When Na3TeO3F3 (space group R3) (at 3 GPa) is calculated with HSE06 hybrid DFT, the lowest zone-centre optic mode frequency (negative when imaginary) is 134.6 cm^-1. When YHf2N3 (space group P-3m1) is calculated with r2SCAN+SOC, the E_form is -1.9 eV atom⁻¹. We ran r2SCAN meta-GGA on ordered In0.5Al0.5P (space group P-4m2) (biaxial ε∥ = +1%, (001) plane) and found that its strain along the (001) plane normal is -1.061 %. When chalcopyrite AgGaTe2 is calculated with GGA-PBEsol (remark: doubtful), the V/N is 30 A^3/atom. As measured, it has a volume of 29.51 Å³/atom (diffraction). We ran r2SCAN meta-GGA on CdMn2ZrO6 (space group R3) and found that its magnetization M is 0.8 μ_B/atom. When Ba2MoZnN (space group P4/mmm) is calculated with SevenNet-l3i5 (machine-learned potential), the isotropic shear modulus μ (Hill approximation) is 23.00 GPa, the Hill Young's modulus EH is 60.64 GPa, the c11 is 83.48 GPa, the c12 is 21.46 GPa, the c13 is 25.16 GPa and the c33 is 246.3 GPa. We ran r2SCAN meta-GGA on Mg3Cd2HgSe6 (space group P3m1) and found that its E_form is -1.0 eV atom⁻¹. When V3Ni2 (space group I4/mmm) (+2% uniaxial strain along [001]) is calculated with r2SCAN meta-GGA (remark: without LO-TO splitting), the maximum zone-center phonon frequency (no LO-TO splitting) is 296 cm^-1. We ran r2SCAN+D3(BJ) on ordered LiMg0.5Zn0.5H3 (space group R3) (remark: doubtful: the cell and its end members may not have kept one structure) and found that its E_mix (ref. LiMgH3 and LiZnH3, both R3c) is 14.87 meV atom⁻¹. We ran EAM (force field) on ordered Mo0.25W0.75 (space group Immm) (+2% equibiaxial strain in (010), other strain components zero) (remark: without LO-TO splitting) and found that its maximum zone-center phonon frequency (no LO-TO splitting) is 236 cm^-1. When Zn2Ga2O5 (space group R3m) (lattice fixed to that of Cd2Ga2O5) is calculated with HSE06 hybrid DFT, the theoretical direct gap Eg,dir is 2.278 eV. When Na6S2Se (space group I4/mmm) is calculated with PET-OMat-S (machine-learned potential), the lowest zone-centre optic mode frequency (negative when imaginary) is 74.26 cm^-1, the average κL at 300 K is 2.689 W m⁻¹ K⁻¹, the κL (⊥ c, 300 K) is 3.039 W m⁻¹ K⁻¹, the κL along the c axis at 300 K is 1.990 W m⁻¹ K⁻¹ and the Tr(κL)/3 at 300 K with zero isotopic mass variance is 2.701 W m⁻¹ K⁻¹.